Computed values

Zr5SiN8 in R-3m
functional: MACE-MPA-0+D3(BJ) (machine-learned potential)
bulk modulus: 189 GPa

SrCa2MgSn2 in Pmn21
functional: vdW-DF-cx
remark: doubtful: it includes the strain energy of another functional's geometry
ΔHf: -0.56 eV per atom

Hf3ZrO8 in P-4m2, (100) biaxial strain, ε = -1.6%
functional: PET-MAD-S 1.6 (machine-learned potential)
strain energy: 5.578 meV per atom
average in-plane stress (tensile positive): -5.272 GPa

Fe3CoB4 in C2221
functional: DFT (LDA)
N(E) within ~0.4 eV of EF: 0.702 states/eV per atom
spin polarisation of the electronic states near the Fermi level: -59.87 %
maximum local spin moment: 1.535 Bohr magnetons

SrAl2SnO6 in R3
functional: BLYP
remark: doubtful
harmonic mean of the directional hole effective masses: 2.295 m₀

WMoCo6 in P-6m2, +2% uniaxial strain along [0001], other dimensions held
functional: EAM (force field)
strain energy: 4.562 meV per atom
uniaxial stress σ (positive in tension): 5.769 GPa

Nb2MoO6 in P42/mnm, under uniaxial strain of -1.5% in the [001] direction
functional: DFT-r2SCAN
N(E) within ~0.4 eV of EF: 0.358 states/eV per atom
strain energy: 2.486 meV per atom
uniaxial stress σ (positive in tension): -4.656 GPa

WMoSe6 in P4mm
functional: PET-MAD-S 1.6 (machine-learned potential)
remark: doubtful: it relaxed to a cell whose proportions differ from the given one's by over 8%; without LO-TO splitting
highest-frequency Γ mode without LO–TO splitting: 352 cm-1

TiMo3S8 in P-6m2, -2% biaxial strain in the (0001) plane
functional: r2SCAN+D3(BJ)
strain perpendicular to the (0001) plane: 0.762 %

IrRhAl6 in P-6m2
functional: PET-OMAD-S (machine-learned potential)
V/N: 14.3 A^3/atom

wurtzite AlN in P63mc, +2% uniaxial strain along [0001]
functional: DFT-PBEsol
lowest optical-branch frequency at the BZ center (negative for an imaginary mode): 231.1 cm-1

CuBiCl4 in Cmmm
functional: DFT-PBE
remark: without LO-TO splitting
highest-frequency Γ mode without LO–TO splitting: 267 cm-1

Cs2PbGeBr6 in P4/mmm
functional: DFT-PBE
V/N: 39.6 A^3/atom

HfZr2Se6 in C2/m
functional: SevenNet-l3i5+D3(BJ) (machine-learned potential)
bulk modulus: 38 GPa

anhydrite (CaSO4) in Cmcm
functional: MACE-MPA-0 (machine-learned potential)
lowest optical-branch frequency at the BZ center (negative for an imaginary mode): 67.38 cm-1

LaPt5 in P6/mmm
functional: TPSS
N(E) within ~0.2 eV of EF: 0.716 states/eV per atom

CO2 in I-42d
functional: DFT-PBEsol
remark: without LO-TO splitting
highest-frequency Γ mode without LO–TO splitting: 1089 cm-1
experimental value: CO2 (alpha-CO2 (cubic), Pa-3): highest zone-centre phonon = 2344 cm⁻¹ (film, 65 K, infrared transmission spectroscopy)

LiCS2 in P21/c
functional: DFT-PBEsol
remark: doubtful: the gap is so narrow that the bands may be crossed or inverted
calculated direct gap Eg,dir: 0.242 eV

ScFeGe in P-62m, under uniaxial strain of +1.6% in the [0001] direction
functional: DFT-PBE
magnetic moment per atom: 0.61 Bohr magnetons per atom

MoSiC2 in P3m1, under uniaxial strain of +1.5% in the [0001] direction
functional: DFT-PBEsol
V/N: 11.6 A^3/atom

HgZnTe2 in R3m
functional: DFT-PBE
V/N: 33.5 A^3/atom

TaSiC2 in R3m
functional: DFT-PBE
ΔHf: 0.06 eV per atom

CoPd3Si8 in Cmmm
functional: DFT-PBEsol
V/N: 14.9 A^3/atom

Ba4GeSeTe4 in R3m
functional: DFT-PBEsol
harmonic mean of the directional hole effective masses: 0.459 m₀

Cu2ZnSnO4 in P-3m1, pressurized to 8 GPa
functional: DFT-r2SCAN
N(E) within ~0.2 eV of EF: 0.324 states/eV per atom
spin polarisation of the electronic states near the Fermi level: -66.47 %
maximum local spin moment: 0.180 Bohr magnetons

HfVN2F2 in Pm, strained +2.25% in shear between [100] and [010]
functional: PET-OMat-S (machine-learned potential)
strain energy: 1.197 meV per atom
τ: 0.928 GPa

InSc2N3 in P-3m1, (0001) biaxial strain, ε = -0.8%
functional: DFT-PBE
strain energy: 2.369 meV per atom
average in-plane stress (tensile positive): -3.624 GPa

Ru3Ir in P-3m1, (11-20) biaxial strain, ε = -1%
functional: vdW-DF-cx
N(E) within ~0.2 eV of EF: 0.815 states/eV per atom

CoAl3 in R-3m
functional: DFT-PBEsol
calculated band gap: 0.00 eV

Pb2HfSnO6 in P4/mmm
functional: revTPSS
harmonic mean of the directional hole effective masses: 1.590 m₀

Ba2ZnBiSb in Ima2, (100) biaxial strain, ε = +1.2%
functional: DFT (LDA)
harmonic mean of the directional hole effective masses: 0.199 m₀
strain energy: 2.799 meV per atom
average in-plane stress (tensile positive): 1.061 GPa

MoRu2Ni in P-6m2
functional: DFT-PBE
N(E) within ~0.2 eV of EF: 1.417 states/eV per atom
mean carrier speed at the Fermi energy: 2.846 10⁵ m/s
direction-averaged Drude plasma frequency: 5.763 eV
in-plane Drude plasma frequency: 6.070 eV
intraband plasma frequency ωp (E ∥ c): 5.094 eV
orientation-averaged ρλ product: 5.930 10⁻¹⁶ Ω m²